MACE-MPA-0 (machine-learned potential) gives stannite Ag$_{2}$CdGeSe$_{4}$ a single-crystal elastic constant C44 of 16.46 GPa, a highest Gamma-point phonon wavenumber of the calculated cell of 225.9 cm^-1, a VRH Poisson's ratio of 0.369, a v$_{L}$ (polycrystal) of 3.294 km/s, a polycrystalline transverse sound velocity of 1.499 km/s and a Θ$_{D}$ (elastic) of 166.6 K. HSE predicts that Nb2WCN2 (space group Amm2) (+1.5% shear strain between [010] and [001]) has a DOS within ~0.2 eV of E$_{F}$ of 0.082 states/eV per atom, a strain energy of 1.713 meV per atom and a τ$_{shear}$ of 3.475 GPa. HSE predicts that PtMn (space group #123) (under uniaxial strain of -0.8% in the [001] direction) has a calculated bandgap of 0.00 eV. In experiments on unstrained PtMn (P4/mmm), the band gap is 0 eV (metallic, no gap). GGA-PBEsol gives Be$_{4}$IrGa (space group #216) (remark: doubtful: the gap is so narrow that the bands may be inverted) an effective mass of electrons of 0.13 m0. rVV10 gives Ge$_{3}$Sc$_{2}$Se$_{2}$Te$_{4}$ (space group #160) a V/N of 28.1 A^3/atom. LDA predicts that Ga2Al3P3Sb2 (space group R3m) (on the lattice of Ga2Al3P3As2) has a DOS within ~0.2 eV of E$_{F}$ of 0.061 states/eV per atom. r2SCAN+rVV10 gives NbNi$_{2}$ (space group #71) (biaxial ε$_{∥}$ = +1.2%, (001) plane) a V/N of 12.9 A^3/atom. r²SCAN gives Mn$_{2}$As (dimanganese arsenide) (space group #129) (lattice fixed to that of Mn$_{2}$Sb) (remark: doubtful; without LO-TO splitting) a maximum zone-center phonon frequency (no LO-TO splitting) of 196 cm^-1.